Simulation summary

| Compound | Symmetry | System | experimental value | Theory | Remark | Top optical phonon [cm-1] |
|---|---|---|---|---|---|---|
| C2H12F6N6Ti | C2/m | at 4 GPa | - | HSE06+D3(BJ) | without LO-TO splitting | 3638 |
| Pb₃SSe₂ | P-3m1 | - | - | r2SCAN meta-GGA | without LO-TO splitting | 202 |
| PdCuBa₄Si₆ | Fmm2 | - | - | r2SCAN meta-GGA | without LO-TO splitting | 393 |
| Cr3As | Pm-3n | - | - | SOGGA | without LO-TO splitting | 330 |
| C3I3N3 | R-3c | - | C3I3N3 (R3m): highest zone-centre phonon = 2172 cm⁻¹ (78 K, Raman) | rVV10 | without LO-TO splitting | 1370 |
| Ni₇Co₃ | Amm2 | - | - | EAM (force field) | without LO-TO splitting | 328 |
| C₄H₁₁NO₂Te | Pmn2₁ | at 6 gigapascals | - | r²SCAN+D3(BJ) | without LO-TO splitting | 3403 |
| Al₂Cu₄Co | R-3m | - | - | EAM (force field) | doubtful: it relaxed to a cell whose proportions differ from the given one's by over 8%; without LO-TO splitting | 288 |
| Na2Cd2PSb | R3m | - | - | DFT (PBEsol) | without LO-TO splitting | 262 |
| RuLiSi₂O₆ | R3 | - | - | CHGNet 0.3.0 (machine-learned potential) | without LO-TO splitting | 711 |
| Rb₃CsS₂ | P-4m2 | - | - | r2SCAN meta-GGA | without LO-TO splitting | 179 |
| CH3Cl | P21/c | at 2 GPa | - | DFT-LDA | without LO-TO splitting | 3066 |